First-principles data

trigonal CrTl₂LiF₆(112̄0) surface (space group P3̄m1, No. 164) / r²SCAN / surface energy: 0.31 J/m2
trigonal Ga₈Au₅K(0001) surface (space group P3̄m1, No. 164), same facet, different termination / r²SCAN / surface energy: 0.54 J/m2
Zn3ZrTi2N6 (space group Cc) / r2SCANh / volume: 12.2 Å³/atom
monoclinic CuCsPTeSe₂ (space group P2₁/c, No. 14), temperature: 300 / HSE06 / lattice thermal conductivity in its best direction at 300 K by the Boltzmann equation in HSE06: 0.48 W/(m K) / mean lattice thermal conductivity with one isotope of each element at 300 K by the Boltzmann equation in HSE06: 0.26 W/(m K) / share of the heat-carrying phonons' scattering that is by four-phonon collisions at 300 K by the Boltzmann equation in HSE06: 26.0 % / free path beyond which half of the heat is carried at 300 K by the Boltzmann equation in HSE06: 2.7 nm / lattice thermal conductivity along a at 300 K by the Boltzmann equation in HSE06: 0.48 W/(m K) / lattice thermal conductivity along b at 300 K by the Boltzmann equation in HSE06: 0.15 W/(m K)
rhombohedral FeBeGeO₄ (space group R3, No. 146) / r2SCAN+U / bulk modulus: 138 GPa
hexagonal WNiN₂ (space group P6₃/mmc, No. 194) / Meep, on r2SCAN / contrast of the mask's dense lines: 97.7 % / mask's difference in best focus between two pitches: 5.8 nm
rhombohedral Al₃Ga₃O₈ (space group R3m, No. 160) / r²SCAN / formation energy: -2.60 eV/atom
trigonal Re₅TiO₁₈ (space group P3̄m1, No. 164) / r2SCAN, for the best-conducting or the mean polarisation / energy of the lowest plasmon for the best-conducting or the mean polarisation: 1.72 eV
tetragonal WNbSi₄ (space group P4/mmm, No. 123) / r²SCAN / magnetic moment: 0.00 μB/atom
monoclinic TiMn₂O₆ (space group C2/m, No. 12) / PBEsol+U / electronic permittivity: 8.38 / lowest optical vibration at Γ: 108 cm⁻¹ / highest vibration at Γ, with the longitudinal shift: 783 cm⁻¹ / lowest polar vibration: 108 cm⁻¹ / static birefringence: 4.95
trigonal AlGa₃Cu₃ (space group P3̄m1, No. 164) / r²SCAN / shear modulus: 39 GPa / Young's modulus: 104 GPa
monoclinic AlCo₂Pr₂(110) surface (space group C2/c, No. 15) / r²SCAN / surface energy: 1.05 J/m2
trigonal NbTaCd₂O₆ (space group P3, No. 143) / an independent-particle absorption spectrum (r2SCAN, shifted to HSE06's gap) / calculated height of the onset of absorption above the band gap: 0.27 eV / birefringence at 589 nm: 0.158 / refractive index at 589 nm: 2.21
tetragonal WZrO₄ (space group I4₁/amd, No. 141) / Boltzmann equation in r2SCAN+U (remark: without scattering by spins) / ratio of the best direction's lattice thermal conductivity to the worst's at 300 K by the Boltzmann equation in r2SCAN+U: 1.02 / lattice thermal conductivity in its worst direction at 300 K by the Boltzmann equation in r2SCAN+U: 14.37 W/(m K) / mean lattice thermal conductivity at 300 K by the Boltzmann equation in r2SCAN+U: 14.48 W/(m K)
monoclinic Ta₂ZrMg₅N₈ (space group Cm, No. 8) / r²SCAN / density: 5.36 g/cm³ / energy above competing phases: 72 meV/atom / cohesive energy: 5.60 eV/atom
orthorhombic V₅B₂S₂ (space group Cmce, No. 64) / GGA-PBEsol / magnetic moment: 0.00 μB/atom
rhombohedral BeY₆I₁₂ (space group R3̄, No. 148) / GGA-PBEsol / shear modulus: 13 GPa / Young's modulus: 30 GPa
rhombohedral Mg₃SiB₂O₁₂C₂ (space group R3̄, No. 148) / r2SCAN+rVV10 / formation energy: -2.54 eV/atom
trigonal AgYTe₂ (space group P3m1, No. 156) / r²SCAN / electronic permittivity by r2SCAN: 8.76
triclinic LiNa₂K₃AsP₁₇ (space group P1, No. 1) / r²SCAN / formation energy: -0.38 eV/atom
tetragonal MoBa₂O₅(112) surface (space group I4cm, No. 108) / r²SCAN / surface energy: 0.45 J/m2
rhombohedral FeBiO₃ (space group R3c, No. 161) / r2SCAN+U / density: 8.30 g/cm³ / energy above competing phases: 4 meV/atom [observed: density 8.37 g/cm³]
tetragonal AlInP₂ (space group P4̄m2, No. 115) / DD-r2SCANH with spin-orbit coupling / excess of the least direct gap over the band gap by DD-r2SCANH: 0.26 eV
tetragonal InNb₄Zr₂ (space group I4/mmm, No. 139) / r2SCAN+rVV10 / bulk modulus: 134 GPa
AgZn2BO4 (space group I-42m) / Boltzmann equation in r2SCAN / share of the lattice thermal conductivity that is tunnelling between modes in r2SCAN at 300 K: 3.00 % / ratio of the best direction's lattice thermal conductivity to the worst's at 300 K by the Boltzmann equation in r2SCAN: 1.38 / lattice thermal conductivity in its worst direction at 300 K by the Boltzmann equation in r2SCAN: 5.32 W/(m K) / mean width of the phonons, as a share of their frequency, in r2SCAN at 300 K: 2.0 % / mean lattice thermal conductivity at 300 K by the Boltzmann equation in r2SCAN: 6.65 W/(m K)
trigonal Bi₂Mg₂Ba (space group P3̄m1, No. 164) / r2SCAN+rVV10 / density: 5.93 g/cm³ / energy above competing phases: -98 meV/atom / cohesive energy: 2.98 eV/atom [observed: density 5.95 g/cm³ (Al2CaSi2 type, X-ray density)]
orthorhombic V₃Ta₃Bi₂S₁₂ (space group Amm2, No. 38) / HSE06 (remark: the magnetic order is undecided) / largest atomic moment: 1.65 μB / magnetisation: 0.00 T
CuP3 (space group Im-3) / r²SCAN / density: 3.95 g/cm³ / cohesive energy: 3.54 eV/atom / states at Fermi level: 0.26 per eV per atom
CdZn2I6 (space group Fdd2), (100) surface / r2SCAN+rVV10 (remark: perhaps lowered by a distortion) / surface energy: 0.25 J/m2
AgCl (space group P63/mmc) / HSE06 / calculated band gap: 2.39 eV [observed: AgCl (Fm-3m): band gap 3.0 eV]
PbS2 (space group P-3m1) / HSE06+D3 / calculated least direct gap: 1.01 eV / density: 6.58 g/cm³ / energy above competing phases: 392 meV/atom
monoclinic LaSbS₃ (space group P2₁/m, No. 11) / r2SCANh / electronic permittivity: 7.68 / lowest optical vibration at Γ: -58 cm⁻¹ / highest vibration at Γ, with the longitudinal shift: 386 cm⁻¹